DFT results

crystal	symmetry	system	theory	result	experiment
CsYMo₂O₈	P2/c, #13	-	r2SCAN+rVV10	volume 15.7 Å³/atom	-
LaCo₆Si₆	C2/m, #12	-	r2SCAN	density 6.36 g/cm³; energy above competing phases 273 meV/atom; cohesive energy 4.91 eV/atom; states at Fermi level 0.43 per eV per atom	-
TiVTe₂	P6₃/mmc, #194	(101̄2) surface	r2SCAN+rVV10	work function 4.12 eV	-
Hf2Si3Bi2	Pmmn	-	r2SCAN+rVV10	energy of formation -0.31 eV/atom	-
NbN2	C2/m	-	PET-MAD, harmonic, on a structure that the potential relaxed and DFT didn't	lowest optical phonon at Γ (negative if imaginary) by a learned potential 144 cm⁻¹; highest phonon at Γ without the LO shift by a learned potential 1036 cm⁻¹; lowest phonon among the waves that double the cell (negative if imaginary) by a learned potential 112 cm⁻¹; most imaginary phonon (negative, or 0 if there is none) by a learned potential 0 cm⁻¹; top of the phonon spectrum by a learned potential 1036 cm⁻¹; mean phonon frequency by a learned potential 426 cm⁻¹	-
MgZrSnO₄	P2₁/c, #14	-	r2SCAN+rVV10	volume 13.4 Å³/atom	-
Mn₂CoGe	I4̄m2, #119	-	r2SCAN	net moment 0.25 μB/atom	Mn2CoGe (F-43m): saturation moment per atom = 0.7475 μB (polycrystal, 5 K, SQUID)
Ag2HfVO5	Pna21	-	r2SCAN+U	energy of formation -2.16 eV/atom	-